First-principles data

RPBE run on CuPt-ordered InSb0.5As0.5(11-20) surface (No. 160), film thickness 9.1 Å finished: CBM depth below vacuum = 3.74 eV
GGA-PBEsol run on Co2CuAu3In6 (No. 10) finished: ΔHf = 0.02 eV per atom
PBE+D3(BJ) run on ordered In0.25Ga0.75Te0.25S0.75 (No. 156) finished: volume = 24.9 Å3/atom
HSE06@PBE run on HfSnGe2Si2N8 (No. 1), neutral vacancy on the Si sublattice (V_Si) (site 2 of 2), 28-atom simulation cell finished: calculated widest DOS gap near the Fermi level EF = 1.045 eV, calculated energy gap between occupied and unoccupied states = 1.045 eV, total spin magnetic moment of the cell = 4 Bohr magnetons, largest on-site spin moment = 0.289 Bohr magnetons
HSE run on alpha-MgH2(001) surface (No. 136), film thickness 13.5 Å finished: ionization potential = 6.08 eV
GGA-PBEsol run on Ta3Nb2C5 (C2/m) finished: lattice constant a = 10.43 Å, cell parameter along the b axis = 3.143 Å, lattice parameter c = 7.700 Å, conventional-cell β = 119.5 degrees
HSE run on ordered Sb2Se1.5Te1.5(110) surface (No. 2), film thickness 14.0 Å finished: calculated band gap = 0.73 eV; vs measured: bulk Sb2Se1.5Te1.5 (alloy): optical gap 0.09 eV (optical properties)
r²SCAN run on ordered PbGe2.5Si2.5 (No. 156), neutral H interstitial (H_i), 36-atom simulation cell finished: density of electronic states g(E) within roughly 0.4 eV on either side of the Fermi level = 0.120 states/eV per atom
HSE03 run on ordered InP0.5As0.5(11-20) surface (No. 156), film thickness 8.6 Å finished: calculated direct band gap = 1.704 eV
GGA-PBEsol run on Ta3Ge4Si2 (C222) finished: lowest Γ-point phonon frequency excluding acoustic modes (imaginary reported as negative) = 86.88 cm⁻¹
HSE06+D4 run on β-Si3N4 (No. 176) finished: calculated widest DOS gap near the Fermi level EF = 5.810 eV, calculated energy gap between occupied and unoccupied states = 5.810 eV; vs measured: Si3N4 (amorphous): band gap 5.0 eV (stoichiometric)
SevenNet-l3i5 (machine-learned potential) run on B1 AlN, substitutional In on the Al site (In_Al), 1 out of 27 finished: substitution energy = 5.32 eV
vdW-DF-C09 run on ordered W0.25Mo0.75Se0.5Te1.5, neutral vacancy on the Mo sublattice (V_Mo) (next to 2 Mo, 1 Se and 5 Te) in a sheet, 24-atom simulation cell (remark: doubtful) finished: work function = 5.06 eV
LDA run on ZnS, (10-10) film, about 10 Å thick, with O for the outermost S finished: CBM depth below vacuum = 4.57 eV
HSE06@PBE run on rhombohedral SbI3, 2D sheet, thickness of 2 layers finished: calculated band gap = 2.73 eV; vs measured: bulk SbI3 (R-3): band gap 2.3 eV
PET-OMAD-S (machine-learned potential) run on ordered Si0.5Ge0.5 (No. 225) finished: polycrystalline P-wave velocity = 5.391 km s⁻¹, S-wave velocity of the polycrystalline material = 2.838 km s⁻¹, Debye temperature derived from elastic moduli = 365.6 K
RPBE+D3 run on LiAlSi(001) surface (No. 129), film thickness 19.9 Å finished: calculated band gap = 0.00 eV
GGA-PBEsol run on ordered Na0.5Li0.5Ta0.5Nb0.5O3 (No. 146) finished: S-wave velocity of the polycrystalline material = 3.460 km s⁻¹, Debye temperature derived from elastic moduli = 509.5 K
PET-OMat-S (machine-learned potential) run on LaIrSi3(100) surface (No. 107), film thickness 4.3 Å finished: surface energy γ = 1.24 J/m²
SCAN run on FeB-type TiSi, substitutional Hf on the Ti site (Hf_Ti), doped with 25% hafnium finished: density of electronic states g(E) within roughly 0.4 eV on either side of the Fermi level = 0.340 states/eV per atom
HSE06@PBE run on CaCdO2 (No. 123), neutral Cd on the Ca site (Cd_Ca), 32-atom simulation cell finished: calculated widest DOS gap near the Fermi level EF = 1.696 eV, calculated energy gap between occupied and unoccupied states = 1.696 eV; vs measured: undoped Cd0.5Ca0.5O (alloy, Fm-3m): optical gap 2.83 eV
revPBE run on VMn(110) surface (No. 221), film thickness 6.0 Å (remark: doubtful) finished: work function = 4.69 eV
WC run on KBiS2, (11-20) film, about 10 Å thick finished: CBM depth below vacuum = 3.05 eV
LDA run on fluorite-type AuGa2 (remark: doubtful) finished: density of electronic states g(E) within roughly 0.4 eV on either side of the Fermi level = 0.287 states/eV per atom